Simulation summary

1. B1 cadmium selenide: DFT-LDA ν (Hill average) 0.301, v$_L$ (polycrystal) 4.229 km/s, transverse wave speed c$_T$ in a polycrystalline solid 2.257 km/s, Debye temperature Θ$_D$ from the average sound velocity 268.1 K [expt.: CdSe (P63mc): Poisson's ratio = 0.37, longitudinal speed of sound = 3.57 km/s (single crystal, low temperature, resonant Brillouin scattering), Debye temperature = 181 K; CdSe (hexagonal, class 6mm, P63mc): transverse speed of sound = 1540 m/s (piezoelectrically stiffened shear mode v4D)]
2. cubic ordered Ba$_{0.5}$Sr$_{0.5}$HfO$_3$ (Fm-3m, #225): DFT (PBEsol) ν (Hill average) 0.242, v$_L$ (polycrystal) 6.324 km/s, transverse wave speed c$_T$ in a polycrystalline solid 3.688 km/s, Debye temperature Θ$_D$ from the average sound velocity 504.8 K
3. antiperovskite InLa$_3$C: DFT (PBEsol) ν (Hill average) 0.248, v$_L$ (polycrystal) 4.079 km/s, transverse wave speed c$_T$ in a polycrystalline solid 2.361 km/s, Debye temperature Θ$_D$ from the average sound velocity 258.3 K
4. LaB6 (Pm-3m): DFT (PBEsol) ν (Hill average) 0.203, v$_L$ (polycrystal) 8.666 km/s, transverse wave speed c$_T$ in a polycrystalline solid 5.293 km/s, Debye temperature Θ$_D$ from the average sound velocity 805.6 K [expt.: Poisson's ratio = 0.2, Debye temperature = 710 K (diffraction, x-ray)]
5. cubic Hf$_2$SrPbO$_6$ (Fm-3m, #225): DFT (PBEsol) ν (Hill average) 0.264, v$_L$ (polycrystal) 5.958 km/s, transverse wave speed c$_T$ in a polycrystalline solid 3.374 km/s, Debye temperature Θ$_D$ from the average sound velocity 465.0 K
6. gallium phosphide: r2SCAN meta-GGA ν (Hill average) 0.225, theoretical Vickers hardness (H$_v$, empirical model) 8.947 GPa, v$_L$ (polycrystal) 6.363 km/s, transverse wave speed c$_T$ in a polycrystalline solid 3.790 km/s, Debye temperature Θ$_D$ from the average sound velocity 458.1 K [expt.: Poisson's ratio = 0.307 (zincblende), hardness = 940 kgf/mm² (zincblende), longitudinal speed of sound = 6.3 km/s, transverse speed of sound = 3.75 km/s, Debye temperature = 446 K (sphalerite)]
7. germanium: DFT-LDA ν (Hill average) 0.198, theoretical Vickers hardness (H$_v$, empirical model) 8.315 GPa, v$_L$ (polycrystal) 5.147 km/s, transverse wave speed c$_T$ in a polycrystalline solid 3.158 km/s, Debye temperature Θ$_D$ from the average sound velocity 371.2 K [expt.: Poisson's ratio = 0.26 (296 K), Knoop hardness = 800 kgf/mm² (diamond, 298 K), longitudinal speed of sound = 5.41 km/s, transverse speed of sound = 3.1 km/s (293 K), Debye temperature = 362 K]
8. cubic PtTiSi (F-43m, #216): DFT (PBEsol) ν (Hill average) 0.320, v$_L$ (polycrystal) 5.542 km/s, transverse wave speed c$_T$ in a polycrystalline solid 2.851 km/s, Debye temperature Θ$_D$ from the average sound velocity 371.7 K
9. cubic thallium iodide (Fm-3m, #225): rSCAN ν (Hill average) 0.325, v$_L$ (polycrystal) 1.978 km/s, transverse wave speed c$_T$ in a polycrystalline solid 1.008 km/s, Debye temperature Θ$_D$ from the average sound velocity 95.54 K [expt.: TlI (Cmcm): Debye temperature = 103 K (polycrystal, calorimetric, specific heat at 1.7-20 K)]
10. cubic In$_3$La (Pm-3m, #221): DFT (PBE) ν (Hill average) 0.268, v$_L$ (polycrystal) 3.443 km/s, transverse wave speed c$_T$ in a polycrystalline solid 1.938 km/s, Debye temperature Θ$_D$ from the average sound velocity 211.9 K [expt.: Debye temperature = 194 K (calorimetric, specific heat at 1.5-4.2 K)]
11. trigonal ordered CuIn$_{0.5}$Ga$_{0.5}$O$_2$ (P-3m1, #164), on the lattice of Cu2InAlO4: DFT (PBEsol) ν (Hill average) 0.386, v$_L$ (polycrystal) 5.970 km/s, transverse wave speed c$_T$ in a polycrystalline solid 2.569 km/s, Debye temperature Θ$_D$ from the average sound velocity 380.8 K
12. zinc-blende boron phosphide: r2SCAN+D3(BJ) ν (Hill average) 0.117, theoretical Vickers hardness (H$_v$, empirical model) 26.97 GPa, v$_L$ (polycrystal) 11.68 km/s, transverse wave speed c$_T$ in a polycrystalline solid 7.692 km/s, Debye temperature Θ$_D$ from the average sound velocity 1111 K [expt.: Poisson's ratio = 0.19, Vickers hardness = 33 GPa (indentation), Debye temperature = 975 K (adamantine, single crystal)]
13. cubic Laves phase Ir$_2$Th: r2SCAN meta-GGA ν (Hill average) 0.334, v$_L$ (polycrystal) 4.231 km/s, transverse wave speed c$_T$ in a polycrystalline solid 2.112 km/s, Debye temperature Θ$_D$ from the average sound velocity 265.1 K [expt.: Debye temperature = 230 K (calorimetric, T³ term of the low-temperature heat capacity)]
14. cubic barium titanate (Pm-3m, #221): DFT (PBE) ν (Hill average) 0.224, v$_L$ (polycrystal) 7.241 km/s, transverse wave speed c$_T$ in a polycrystalline solid 4.318 km/s, Debye temperature Θ$_D$ from the average sound velocity 604.3 K [expt.: BaTiO3 (P4mm): Poisson's ratio = 0.34 (296 K), longitudinal speed of sound = 5.65 km/s (density 5.5 g/cm3), transverse speed of sound = 3.16 km/s (ceramic, poled, 90° cut to poling axis)]
15. FeSi-type RuSi (P213): PW91 ν (Hill average) 0.284, v$_L$ (polycrystal) 6.556 km/s, transverse wave speed c$_T$ in a polycrystalline solid 3.600 km/s, Debye temperature Θ$_D$ from the average sound velocity 502.3 K
16. rock-salt lead telluride (Fm-3m, #225): vdW-DF-cx ν (Hill average) 0.245, v$_L$ (polycrystal) 3.180 km/s, transverse wave speed c$_T$ in a polycrystalline solid 1.849 km/s, Debye temperature Θ$_D$ from the average sound velocity 187.8 K [expt.: Poisson's ratio = 0.26, longitudinal speed of sound = 2900 m/s (NaCl type), transverse speed of sound = 1610 m/s (rock-salt, ultrasonic), Debye temperature = 125 K (cubic, single crystal)]
17. Ag (Fm-3m): DFT (PBEsol) (remark: doubtful) ν (Hill average) 0.368, v$_L$ (polycrystal) 3.931 km/s [expt.: Poisson's ratio = 0.379 (298 K), longitudinal speed of sound = 3.65 km/s (isotropic)]
18. kappa-AlCo3C (Pm-3m), on the lattice of MgCo3C: DFT (PBEsol) ν (Hill average) 0.278, v$_L$ (polycrystal) 7.255 km/s, transverse wave speed c$_T$ in a polycrystalline solid 4.025 km/s, Debye temperature Θ$_D$ from the average sound velocity 612.1 K
19. cubic perovskite HgCsF$_3$: DFT (PBEsol) ν (Hill average) 0.359, v$_L$ (polycrystal) 3.455 km/s, transverse wave speed c$_T$ in a polycrystalline solid 1.618 km/s, Debye temperature Θ$_D$ from the average sound velocity 202.4 K
20. Heusler Ru2HfSn (Fm-3m): r2SCAN meta-GGA ν (Hill average) 0.266, v$_L$ (polycrystal) 5.513 km/s, transverse wave speed c$_T$ in a polycrystalline solid 3.115 km/s, Debye temperature Θ$_D$ from the average sound velocity 406.2 K
21. L12 Ni$_3$Ti (Pm-3m, #221): DFT (PBEsol) ν (Hill average) 0.286, v$_L$ (polycrystal) 6.566 km/s, transverse wave speed c$_T$ in a polycrystalline solid 3.597 km/s, Debye temperature Θ$_D$ from the average sound velocity 532.8 K
22. diamond cubic tin: revPBE ν (Hill average) 0.250, theoretical Vickers hardness (H$_v$, empirical model) 3.070 GPa, v$_L$ (polycrystal) 3.401 km/s, transverse wave speed c$_T$ in a polycrystalline solid 1.965 km/s, Debye temperature Θ$_D$ from the average sound velocity 194.1 K [expt.: Debye temperature = 210 K (gray); Sn (I41/amd): Poisson's ratio = 0.36, transverse speed of sound = 1.67 km/s (298 K, rolled); Sn (bct, I41/amd): Vickers hardness = 5 kgf/mm² (annealed); Sn (phase not stated): longitudinal speed of sound = 3.32 km/s (bulk (plate) velocity)]
23. cubic Sn$_3$Na (Pm-3m, #221): DFT (PBEsol) ν (Hill average) 0.367, v$_L$ (polycrystal) 3.160 km/s, transverse wave speed c$_T$ in a polycrystalline solid 1.448 km/s, Debye temperature Θ$_D$ from the average sound velocity 164.8 K
24. cubic lead titanate (Pm-3m, #221), on the lattice of PbZrO3: DFT (PBEsol) ν (Hill average) 0.229, v$_L$ (polycrystal) 4.684 km/s, transverse wave speed c$_T$ in a polycrystalline solid 2.778 km/s, Debye temperature Θ$_D$ from the average sound velocity 378.0 K [expt.: unstrained PbTiO3 (perovskite, P4mm): Poisson's ratio = 0.2 (ceramic, approximate); unstrained PbTiO3 (P4mm): Debye temperature = 337 K (polycrystal, calorimetric, specific heat)]